{"compound": "CdAgNaGeSe4", "space_group": "I-4, #82", "system": "-0.5% axial strain in the [100] direction", "method": "HSE06", "lattice parameter c [Å]": 10.79, "crystal density [g cm⁻³]": 4.729, "average nearest-neighbor distance [Å]": 2.506, "minimum distance from Cd to its nearest neighbors [Å]": 2.664, "longest center-to-vertex distance in the Cd coordination polyhedron [Å]": 2.665, "mean transverse normal strain [%]": 0.225}
{"compound": "Al2Cu2Pd2TiNb", "space_group": "P-4m2, #115", "method": "r2SCAN", "remark": "doubtful: two programs disagree under PBEsol", "lattice parameter c [Å]": 6.320}
{"compound": "Ga4CO4", "space_group": "I-4, #82", "system": "+0.5% axial strain in the [110] direction", "method": "r2SCAN", "lattice parameter c [Å]": 4.634, "crystal density [g cm⁻³]": 5.063, "average nearest-neighbor distance [Å]": 1.884, "minimum distance from O to its nearest neighbors [Å]": 1.878, "longest center-to-vertex distance in the O coordination polyhedron [Å]": 1.921, "mean transverse normal strain [%]": -0.150}
{"compound": "stannite CdCu2SiTe4", "space_group": "I-42m, #121", "system": "-2% axial strain in the [100] direction", "lab value": "unstrained CdCu2SiTe4 (stannite, I-42m): density 5.86 g/cm³ (300 K, X-ray); unstrained CdCu2SiTe4 (tetragonal, I-42m): a = 6.12, c = 11.79 Å", "method": "HSE06", "lattice parameter c [Å]": 11.99, "crystal density [g cm⁻³]": 5.742, "average nearest-neighbor distance [Å]": 2.588, "minimum distance from Cu to its nearest neighbors [Å]": 2.591, "longest center-to-vertex distance in the Cu coordination polyhedron [Å]": 2.593, "mean transverse normal strain [%]": 0.757}
{"compound": "zirconium carbosulfide MAX phase", "space_group": "P63/mmc, #194", "system": "(10-10)-plane biaxial strain: +3%", "lab value": "unstrained Zr2CS (P63/mmc): a = 3.409, c = 12.142 Å (303 K, powder X-ray diffraction); unstrained Zr2CS (P63/mmc): density 6.2 g/cm³", "method": "r2SCAN", "lattice parameter c [Å]": 12.56, "crystal density [g cm⁻³]": 5.812, "average nearest-neighbor distance [Å]": 2.418, "minimum distance from Zr to its nearest neighbors [Å]": 2.313, "longest center-to-vertex distance in the Zr coordination polyhedron [Å]": 2.367, "relative change in the (10-10) interplanar spacing [%]": -1.679}
{"compound": "In4AuPd2", "space_group": "C2/m, #12", "method": "PBEsol", "lattice parameter c [Å]": 9.818, "crystal density [g cm⁻³]": 9.755, "average nearest-neighbor distance [Å]": 2.725, "conventional unit cell angle β [degrees]": 104.3, "minimum distance from Au to its nearest neighbors [Å]": 2.761, "longest center-to-vertex distance in the Au coordination polyhedron [Å]": 2.849}
{"compound": "SnAu2Br6", "space_group": "R-3, #148", "system": "under 4 GPa pressure", "method": "HSE06+D3", "remark": "doubtful: two programs disagree under rVV10", "lattice parameter c [Å]": 17.73}
{"compound": "Al2GaN3", "space_group": "I-4m2, #119", "system": "+1.6% axial strain in the [100] direction", "method": "r2SCAN", "lattice parameter c [Å]": 13.08, "crystal density [g cm⁻³]": 4.235, "average nearest-neighbor distance [Å]": 1.904, "minimum distance from Ga to its nearest neighbors [Å]": 1.950, "longest center-to-vertex distance in the Ga coordination polyhedron [Å]": 1.957, "mean transverse normal strain [%]": -0.395}
{"compound": "ditantalum silicide", "space_group": "P-3m1, #164", "system": "(10-10)-plane biaxial strain: -1%", "lab value": "unstrained Ta2Si (tetragonal, I4/mcm): density 13.54 g/cm³ (X-ray density)", "method": "r2SCAN", "lattice parameter c [Å]": 5.376, "crystal density [g cm⁻³]": 12.37, "average nearest-neighbor distance [Å]": 2.531, "minimum distance from Ta to its nearest neighbors [Å]": 2.531, "longest center-to-vertex distance in the Ta coordination polyhedron [Å]": 2.864, "relative change in the (10-10) interplanar spacing [%]": 1.630}
{"compound": "Na3TeO3F3", "space_group": "R3, #146", "method": "r2SCAN", "remark": "doubtful: two programs disagree under PBEsol", "lattice parameter c [Å]": 14.39}
{"compound": "CdGa2Se2", "space_group": "R-3m", "method": "PBEsol", "remark": "doubtful", "lattice parameter c [Å]": 32.62}
{"compound": "Ga2AlBP4", "space_group": "P3m1", "system": "-1.5% biaxial strain in the (10-10) plane", "method": "HSE06", "lattice parameter c [Å]": 12.16, "crystal density [g cm⁻³]": 3.508, "average nearest-neighbor distance [Å]": 2.199, "minimum distance from B to its nearest neighbors [Å]": 1.973, "longest center-to-vertex distance in the B coordination polyhedron [Å]": 2.246, "relative change in the (10-10) interplanar spacing [%]": 0.924}
{"compound": "Ni2In-type CoMnGe", "system": "(10-10)-plane biaxial strain: +1.6%", "lab value": "CoMnGe (hexagonal Ni2In-type, P63/mmc): a = 4.087, c = 5.316 Å (X-ray diffraction)", "method": "r2SCAN", "lattice parameter c [Å]": 5.410, "crystal density [g cm⁻³]": 7.950, "average nearest-neighbor distance [Å]": 2.450, "minimum distance from Ge to its nearest neighbors [Å]": 2.336, "longest center-to-vertex distance in the Ge coordination polyhedron [Å]": 2.734, "relative change in the (10-10) interplanar spacing [%]": -1.111}
{"compound": "NiCaF6", "space_group": "R-3, #148", "system": "+4.5% axial strain in the [1-100] direction", "method": "r2SCAN", "lattice parameter c [Å]": 13.84, "crystal density [g cm⁻³]": 3.393, "average nearest-neighbor distance [Å]": 1.837, "minimum distance from Ni to its nearest neighbors [Å]": 1.771, "longest center-to-vertex distance in the Ni coordination polyhedron [Å]": 1.775, "mean transverse normal strain [%]": -1.255}
{"compound": "magnesium germanium nitride", "space_group": "R3m, #160", "system": "(10-10)-plane biaxial strain: +2%", "lab value": "unstrained MgGeN2 (Pna21): density 4.41 g/cm³ (X-ray density, X-ray powder diffraction)", "method": "r2SCAN", "lattice parameter c [Å]": 16.48, "crystal density [g cm⁻³]": 4.232, "average nearest-neighbor distance [Å]": 1.879, "minimum distance from Ge to its nearest neighbors [Å]": 1.766, "longest center-to-vertex distance in the Ge coordination polyhedron [Å]": 1.766, "relative change in the (10-10) interplanar spacing [%]": -1.219}
{"compound": "AgCuB2S4", "space_group": "I-4, #82", "system": "(100)-plane biaxial strain: +1.2%", "method": "HSE06", "lattice parameter c [Å]": 8.902, "crystal density [g cm⁻³]": 4.337, "average nearest-neighbor distance [Å]": 2.066, "minimum distance from S to its nearest neighbors [Å]": 1.942, "longest center-to-vertex distance in the S coordination polyhedron [Å]": 1.967, "relative change in the (100) interplanar spacing [%]": -1.192}
{"compound": "CuAlTe2", "space_group": "I-42d", "system": "+3% biaxial strain in the (100) plane", "lab value": "unstrained CuAlTe2 (chalcopyrite, I-42d): a = 5.976, c = 11.8 Å (298 K), density 5.47 g/cm³ (298 K)", "method": "HSE06", "lattice parameter c [Å]": 12.37, "crystal density [g cm⁻³]": 5.059, "average nearest-neighbor distance [Å]": 2.637, "minimum distance from Te to its nearest neighbors [Å]": 2.631, "longest center-to-vertex distance in the Te coordination polyhedron [Å]": 2.656, "relative change in the (100) interplanar spacing [%]": -3.322}
{"compound": "MgCs2H4", "space_group": "I4/mmm, #139", "system": "-1.6% axial strain in the [100] direction", "lab value": "unstrained MgCs2H4 (I4/mmm): a = 4.326, c = 14.76 Å (X-ray and neutron powder diffraction at ambient conditions)", "method": "HSE06", "lattice parameter c [Å]": 15.01, "crystal density [g cm⁻³]": 3.557, "average nearest-neighbor distance [Å]": 2.309, "minimum distance from Mg to its nearest neighbors [Å]": 1.944, "longest center-to-vertex distance in the Mg coordination polyhedron [Å]": 2.162, "mean transverse normal strain [%]": 0.369}
{"compound": "PbAg2SrCl6", "space_group": "R-3, #148", "system": "+0.75% axial strain in the [1-100] direction", "method": "HSE06", "lattice parameter c [Å]": 20.23, "crystal density [g cm⁻³]": 3.989, "average nearest-neighbor distance [Å]": 2.712, "minimum distance from Cl to its nearest neighbors [Å]": 2.660, "longest center-to-vertex distance in the Cl coordination polyhedron [Å]": 3.058, "mean transverse normal strain [%]": -0.315}
{"compound": "CdScCsF6", "space_group": "P312, #149", "method": "HSE06", "remark": "doubtful: two programs disagree under PBEsol", "lattice parameter c [Å]": 6.335}
{"compound": "WInAlO6", "space_group": "P312, #149", "system": "(10-10)-plane biaxial strain: -2%", "method": "r2SCAN", "lattice parameter c [Å]": 4.276, "crystal density [g cm⁻³]": 7.588, "average nearest-neighbor distance [Å]": 1.926, "minimum distance from O to its nearest neighbors [Å]": 1.890, "longest center-to-vertex distance in the O coordination polyhedron [Å]": 2.135, "relative change in the (10-10) interplanar spacing [%]": 1.648}
{"compound": "SnSrK2Te4", "space_group": "I-42m, #121", "system": "-0.75% axial strain in the [100] direction", "method": "r2SCAN", "lattice parameter c [Å]": 8.085, "crystal density [g cm⁻³]": 4.463, "average nearest-neighbor distance [Å]": 3.034, "minimum distance from K to its nearest neighbors [Å]": 3.519, "longest center-to-vertex distance in the K coordination polyhedron [Å]": 4.295, "mean transverse normal strain [%]": 0.113}
{"compound": "Cu3AsTe4", "space_group": "I-42m, #121", "system": "-1% axial strain in the [100] direction", "method": "r2SCAN", "lattice parameter c [Å]": 11.89, "crystal density [g cm⁻³]": 6.092, "average nearest-neighbor distance [Å]": 2.559, "minimum distance from Cu to its nearest neighbors [Å]": 2.536, "longest center-to-vertex distance in the Cu coordination polyhedron [Å]": 2.559, "mean transverse normal strain [%]": 0.381}
{"compound": "B4 magnesium selenide", "system": "(10-10)-plane biaxial strain: +1.2%", "lab value": "unstrained MgSe (hexagonal, P63mc): a = 4.145, c = 6.723 Å; unstrained MgSe (rock salt, Fm-3m): density 4.2 g/cm³", "method": "r2SCAN", "lattice parameter c [Å]": 6.887, "crystal density [g cm⁻³]": 3.236, "average nearest-neighbor distance [Å]": 2.574, "minimum distance from Se to its nearest neighbors [Å]": 2.574, "longest center-to-vertex distance in the Se coordination polyhedron [Å]": 2.591, "relative change in the (10-10) interplanar spacing [%]": -1.201}